Task: estimate the PET-OMat-S (machine-learned potential) result for hexagonal magnesium diboride.
Answer: formation enthalpy -0.12 eV per atom
As measured, it has a formation enthalpy of -51.5 kJ/mol, or -0.178 eV/atom (calorimetry).

Q: What does r2SCAN meta-GGA give for Mg2 S5 Zn3 (R3m) (under +3.38% shear between [11̄00] and [112̄0])?
A: The ΔE vs. the undeformed cell is 2.107 meV/atom and the shearing stress is 0.961 GPa.